DFT results

Within GGA-PBEsol, ZrGeSi₂O₈ (space group C2) (-4.5% biaxial strain parallel to (100)) is found to have a V/N of 15 Å³ per atom.
sodium calcium lanthanum selenide (Na₃CaLaSe₄) (space group P4̄3m) was studied in SevenNet-l3i5 (machine-learned potential), where its V/N equals 33 Å³ per atom.
Within PET-OMat-S (machine-learned potential), spinel Ni₃O₄ (remark: not the ground state) is found to have a V/N of 10 Å³ per atom.
Within GFN1-xTB (tight binding), gallium aluminum phosphide (GaAlP₂) (space group R3m) (uniaxial strain ε = +1.5% along [11̄00]) is found to have a V/N of 22 Å³ per atom.
Within PET-OMat-S (machine-learned potential), CuAsS₂ (space group P4̄m2) is found to have a V/N of 20 Å³ per atom.
Within RPBE, L12 Pd₃Au is found to have a V/N of 16 Å³ per atom.
Experimentally, InI (Cmcm) has a volume of 37.20 Å³/atom (diffraction). indium(I) iodide (space group P6₃/mmc) was studied in SCAN, where its V/N equals 53 Å³ per atom.
Within GGA-PBEsol, BaSrO2 (space group R-3m) (-1.2% biaxial strain in the (11-20) plane) is found to have a V/N of 19 Å³ per atom.
In the lab, unstrained Rb2WCl6 (Fm-3m) shows a volume of 27.42 Å³/atom (293 K, diffraction). vacancy-ordered double perovskite Rb₂WCl₆ (space group Fm3̄m) (-2% biaxial strain parallel to (111)) was studied in GGA-PBEsol, where its V/N equals 26 Å³ per atom.
K₄P₃Br₃ (space group Cm) (under 1.5 GPa) was studied in SevenNet-0 (machine-learned potential), where its V/N equals 34 Å³ per atom.
When CsO4Cl (F-43m) is measured, the volume is 21.01 Å³/atom (diffraction). Within revPBE, cubic CsO₄Cl is found to have a V/N of 23 Å³ per atom.
MnGaSe₂I (space group P2/m) was studied in MS2 (remark: not the ground state), where its V/N equals 27 Å³ per atom.
indium aluminum arsenide (In₂AlAs₃) (space group I4̄m2) (uniaxial strain ε = -2% along [110]) was studied in r2SCAN meta-GGA, where its V/N equals 26 Å³ per atom.
Experiment gives unstrained SiO2 (C2221) a volume of 15.08 Å³/atom (diffraction). Within GGA-PBEsol, orthorhombic tridymite (silicon dioxide) (space group C222₁) (-2.4% biaxial strain parallel to (100)) is found to have a V/N of 14 Å³ per atom.
Within rev-vdW-DF2, tin molybdenum telluride (SnMo₂Te₆) (space group P3̄m1) is found to have a V/N of 27 Å³ per atom.
Within GGA-PBEsol, AuAg₇InSn intermetallic (space group Pm) (uniaxial strain ε = +0.8% along [001]) is found to have a V/N of 18 Å³ per atom.